First-principles data

compound  symmetry  system  experiment  method  remark  result
S4 Si1 Sr2  P2₁/m, monoclinic  -  -  r2SCAN+rVV10  -  formation enthalpy -1.84 eV/atom
Ni1 O2 Zn1  R-3m, rhombohedral  -  -  HSE06  -  magnetic moment per atom 0.00 μ_B/atom
lithium thioindate  R-3m, rhombohedral  -  LiInS2 (orthorhombic wurtzite-type (beta-NaFeO2 type), Pna21): band gap = 3.72 eV (single crystal, 80 K, optical absorption edge)  r2SCAN+rVV10  -  calculated minimum direct energy gap 2.32 eV
Bi1 Li5 Sn2  I4/mmm, tetragonal  -  -  r2SCAN+rVV10  -  calculated band gap 0.00 eV
LiTl3O2  C2/m  -  -  vdW-DF-cx  -  density 9.29 g cm⁻³; formation energy ΔEcp relative to the most competing phases 99 meV/atom
Y2Si  Cmcm  (021) surface, another cut  -  r²SCAN  -  surface energy per unit area 1.09 J/m2
Cl1 Mg2 O4 V1  Pbcm, orthorhombic  -  -  DD-r2SCANH  -  DD-r²SCANH direct–fundamental gap difference Eg,dir − Eg 0.00 eV
La1 Mo6 S4 Se4  P1, triclinic  -  -  r2SCAN+rVV10  -  K0 86 GPa
Cu1 O6 Ru2 (11-21)  P321, trigonal  -  -  r²SCAN  -  surface energy per unit area 1.19 J/m2
As3 Cd2 Ge2 P1  C2, monoclinic  -  -  the study of doping limits (r2SCAN+rVV10, against HSE06's band edges)  -  n-type doping limit below the CBM -0.37 eV; p-type Fermi level limit above Ev -0.25 eV; doping limit (lesser of n-type and p-type) -0.37 eV
Ba7 O19 Ti6  C2/m, monoclinic  -  -  r²SCAN  -  density 5.58 g cm⁻³; formation energy ΔEcp relative to the most competing phases 35 meV/atom; energy of cohesion 6.36 eV/atom
MgZr5N6  C2/m  dilute V solute  -  r²SCAN  -  V solution energy E_sol -1.32 eV; dissolution energy of vanadium at saturation 0.36 eV; ΔV per V atom -4.2 Å^3
Sc4TaN5  I4/m  -  -  r²SCAN  -  formation enthalpy -2.04 eV/atom
Si1 W1  P4/nmm, tetragonal  compare: mixture  -  RPBE  -  RPBE equilibrium volume 14.43 Å3/atom; energy of formation E_f at the RPBE level -0.231 eV/atom
Ga3 Rh1 Y3  C2/m, monoclinic  -  -  r²SCAN  -  density 6.26 g cm⁻³; formation energy ΔEcp relative to the most competing phases 16 meV/atom; energy of cohesion 4.58 eV/atom; D(EF) 0.45 per eV per atom
epsilon-tricopper antimonide  -  -  -  PBEsol  -  magnetic moment per atom 0.00 μ_B/atom
La10Bi8O27  P1  -  -  HSE06  -  calculated minimum direct energy gap 2.31 eV; calculated energy gap including spin-orbit interaction 2.19 eV; density 7.10 g cm⁻³; formation energy ΔEcp relative to the most competing phases 6 meV/atom
P2 Pd15  R-3, rhombohedral  -  volume = 14.65 Å³/atom (diffraction)  r2SCAN+rVV10  -  V/N 14.7 Å3/atom
Si1 Te4 Zn2  I-4, tetragonal  -  -  HSE06  -  calculated minimum direct energy gap 1.82 eV; calculated energy gap including spin-orbit interaction 1.46 eV; density 5.33 g cm⁻³; formation energy ΔEcp relative to the most competing phases 28 meV/atom
Ni3 Si4  Pnma, orthorhombic  elements: metals  -  r²SCAN  -  minimum site-exchange energy of two unlike atoms 0.77 eV
Ga1 Zn3 Zr2 (0001)  R-3m, rhombohedral  -  -  r²SCAN  on the Zr side of (0001), next to Zr  CH₄ dissociation barrier starting from the gas-phase molecule at the r2SCAN level 0.824 eV; r2SCAN E_act for CH₄_ads dissociation 1.08 eV; CH₄ dissociation TS energy (r2SCAN) 0.82 eV; r²SCAN co-adsorption energy of adjacent CH₄ fragments -0.01 eV
Ga3 O7 P1  R3m, rhombohedral  -  -  r2SCAN+rVV10  -  position of the hole polaron level relative to the valence band edge 2.29 eV; self-trapped hole (STH) binding energy 0.875 eV
Al1 Ge1 Te3  R-3, rhombohedral  -  -  the study of doping limits (r2SCAN+rVV10, against HSE06's band edges)  -  p-type Fermi level limit above Ev 0.09 eV
Al1 Ca10 O50 Si10 Ta1 Ti8  P-1, triclinic  point defect v(O)⁰  -  r2SCAN+U  -  net moment change per monovacancy (ΔM_vac) 2 Bohr magnetons
marcasite-type RuTe2  Pnnm  (001) surface  -  r²SCAN  -  surface energy per unit area 1.05 J/m2
Ag2ZnSnTe4  I-4  neutral Zn vacancy  -  r2SCAN+rVV10  -  net moment change per monovacancy (ΔM_vac) 0.00 Bohr magnetons
gold triiodide  P2₁/c, monoclinic  point defect v(I)⁰  -  r2SCAN+rVV10  -  net moment change per monovacancy (ΔM_vac) 1 Bohr magnetons
Ge6 Mg5 Pr4  Cmc2₁, orthorhombic  -  -  HSE06  4f levels left out  calculated band gap 0.00 eV
Al8 Ga7 Sb16 Zn1  P1, triclinic  -  -  HSEsol  -  calculated band gap 0.00 eV
Ba2 O6 Te1 Zn1  Fm-3m, cubic  -  -  r²SCAN  -  formation enthalpy -2.21 eV/atom
Ge1 Hf2 Mn3  P6₃/mmc, hexagonal  double counting: fixed, kelvin: 600  -  r2SCAN+DMFT at 600 K with a fixed double counting  -  magnetic-ion contribution to the states at the poorer edge of the DMFT gap (0 if there is no gap or a wide band sets it) 0.00 %
Al2 P1 Sb1  P-4m2, tetragonal  -  -  r²SCAN  -  magnetic moment per atom 0.00 μ_B/atom